Simulation summary

Q: What does PBE give for MgZn5O6 (R3) (ε_biax = +1% in the (0001) plane)?
A: The mean atomic volume is 12.5 Å3/atom.

Q: What does PBEsol give for Ge2SnS2Se (Imm2)?
A: The mean atomic volume is 21.6 Å3/atom.

Q: What does PBEsol give for rhombohedral BiFeO3 (R3c) (-1% uniaxial strain along [1-100])?
A: The mean atomic volume is 12.1 Å3/atom.
Experimentally, unstrained BiFeO3 (R3c) has a volume of 12.40 Å³/atom (10 K, diffraction).

Q: What does PBE give for ZnS (P3121)?
A: The mean atomic volume is 16.7 Å3/atom.
In the lab, ZnS (4-layer polytype, P63mc) shows a volume of 19.81 Å³/atom (diffraction).